Experimentally, Mg0.25Zn0.75O (alloy, wurtzite, P63mc) has a band gap of 3.8 eV (film, 300 K, optical absorption). When MgZn3O4 (space group Pm) (ordered, space group Pm, 38% unlike pairs) is calculated with HSE06@PBE, the computed electronic band gap is 3.16 eV.
We ran PBE on NaSr2LaTi4O12 (space group P-42m) ((001) in-plane biaxial strain of +0.8%) and found that its computed electronic band gap is 1.83 eV.